DFT results

Calculations on Ga4O3 (R-3m) with DFT (r2SCAN) yield a mass per unit volume of 5.24 g cm⁻³, a formation energy with respect to competing phases of 261 meV per atom, an atomisation energy per atom of 4.10 eV/atom and a density of states at the Fermi level of 0.17 per eV per atom.

Calculations on As₃Cr₂In (Immm) with r2SCAN+rVV10 (remark: the magnetic order is undecided) yield a highest magnetic moment on any atom of 3.13 Bohr magnetons, a spontaneous magnetization of 0.64 T, an absolute DOS spin polarization at E_F of 59 % and a FM stabilisation energy against the most favourable competing order of 3 meV per magnetic atom.

Calculations on a (001)-oriented surface of CsNa₇S₂₀ (Pm) with DFT (r2SCAN) yield an E_surf of 0.20 J/m^2.

Calculations on O3-type CoNaO₂ with DFT (r2SCAN) yield a ΔH_f of -1.58 eV/atom.

Calculations on AlFe₃O₆ (R3) with DFT (r2SCAN) yield a mass per unit volume of 5.01 g cm⁻³, a formation energy with respect to competing phases of 37 meV per atom and an atomisation energy per atom of 5.52 eV/atom.

With r2SCAN+rVV10, we obtain for CuF₇OSn (P1̄) a mean atomic volume of 12.8 Å³ per atom.

With HSE06 with spin-orbit coupling, we obtain for LiAg3Se2 (P-3m1) an energy gap E_g from HSE06 with spin-orbit interaction of 0.00 eV and an E_inv (HSE06, negative for inverted bands) of -0.05 eV.

With DFT (r2SCAN), we obtain for GaRuO4 (Pnc2) a mean atomic volume of 10.2 Å³ per atom.

With r2SCAN+DMFT at 600 K, paramagnetic, we obtain for cubic perovskite FeO₃Sr (double counting: following, bands: r2scan, kelvin: 600) a calculated paramagnetic-phase band gap from dynamical mean-field theory of 0.0 eV, a DMFT persistent local moment of 2.70 Bohr magnetons and a DMFT instantaneous local magnetic moment of 2.98 Bohr magnetons. In the lab, FeO3Sr (Pm-3m) shows a band gap of 0.0 eV (film, ellipsometry).

Calculations on InNi₆Pd₈ (Fmmm) with DFT (r2SCAN) yield a bulk modulus of 182 GPa.

Calculations on TlFeO(CO3) (P-1) with r2SCAN+U yield a highest magnetic moment on any atom of 4.00 Bohr magnetons, a spontaneous magnetization of 0.00 T and a FM stabilisation energy against the most favourable competing order of -132 meV per magnetic atom.

With DFT (r2SCAN), we obtain for a (331)-oriented surface of Cs₂O (Fm3̄m) an E_surf of 0.15 J/m^2.

With DFT (r2SCAN), we obtain for NaAgBiSnO6 (C2) a shear elastic modulus of 33.5 GPa and an E of 85.6 GPa.

With DFT (PBEsol), we obtain for a (171)-oriented surface of Ni₂Pd₄Sc (Cmmm) an E_surf of 1.83 J/m^2.

With r2SCAN+rVV10, we obtain for Ag₄Se (Pmn2₁) a mean atomic volume of 18.3 Å³ per atom.

With DFT (r2SCAN), we obtain for LiCeO2 (P4/mmm) a mass per unit volume of 6.18 g cm⁻³, a formation energy with respect to competing phases of 123 meV per atom, an atomisation energy per atom of 5.71 eV/atom and a density of states at the Fermi level of 0.17 per eV per atom.

With DFT (r2SCAN), we obtain for MgSc2S4 (Fd-3m) a calculated band gap of 1.99 eV. In experiments on it, the band gap is 3.0 eV (powder, 300 K, optical).

Calculations on Mg₂MoO₅ (I4/mmm) with DFT (r2SCAN) yield a mean atomic volume of 14.5 Å³ per atom.

Calculations on Be₂F₈LiNd (P2₁) with DFT (r2SCAN) yield a shear elastic modulus of 28 GPa and an E of 71 GPa.

With DFT (r2SCAN), we obtain for a (022̄1)-oriented surface of BiNbO₆Re (R3) an E_surf of 0.77 J/m^2.

With DFT (r2SCAN), we obtain for AgCa₂Ni (P4/mmm) a ΔH_f of -0.05 eV/atom.

Calculations on IrSbScTe₅ (C2/m) with r2SCAN+rVV10 yield a mass per unit volume of 7.20 g cm⁻³, a formation energy with respect to competing phases of 107 meV per atom, an atomisation energy per atom of 3.92 eV/atom and a density of states at the Fermi level of 0.19 per eV per atom.

With DFT (r2SCAN), we obtain for Y2ZnGeO6 (C2) a magnetic moment of 0.00 Bohr magnetons per atom.

With DFT (r2SCAN), we obtain for C₆Co₈Sn₃Ti₉ (P4/mmm) a ΔH_f of -0.59 eV/atom.

With GW (G₀W₀@r2SCAN), we obtain for BeF₂₃H₆Li₆O₃V₃ (R3) (start: r²SCAN) a calculated band gap of 8.84 eV.

Calculations on ScRuMoO6 (P21/c) with DFT (r2SCAN) (remark: the magnetic order is undecided) yield a magnetic moment of 0.11 Bohr magnetons per atom.

With DFT (r2SCAN), we obtain for Al₅Mn₈V₁₁ (C2/m) a highest magnetic moment on any atom of 3.02 Bohr magnetons, a spontaneous magnetization of 0.54 T and an absolute DOS spin polarization at E_F of 23 %.

With r2SCAN+rVV10, we obtain for Bi₂P₃Sb₃ (C2/c) a mass per unit volume of 6.40 g cm⁻³, a formation energy with respect to competing phases of 34 meV per atom, an atomisation energy per atom of 2.99 eV/atom and a density of states at the Fermi level of 0.05 per eV per atom.

With r2SCAN+U, we obtain for Cu5FeSc6O13 (P3m1) a ΔH_f of -2.65 eV/atom.

Calculations on Hf₆Mn₁₁Nb₂ (P6̄m2) with DFT (r2SCAN) yield a shear elastic modulus of 80 GPa and an E of 187 GPa.

With r2SCAN+rVV10, we obtain for TaO2(NO3) (I4/m) a magnetic moment of 0.00 Bohr magnetons per atom.

With SCAN, we obtain for SiI2F2 (Fmm2) a mean atomic volume of 31.9 Å³ per atom.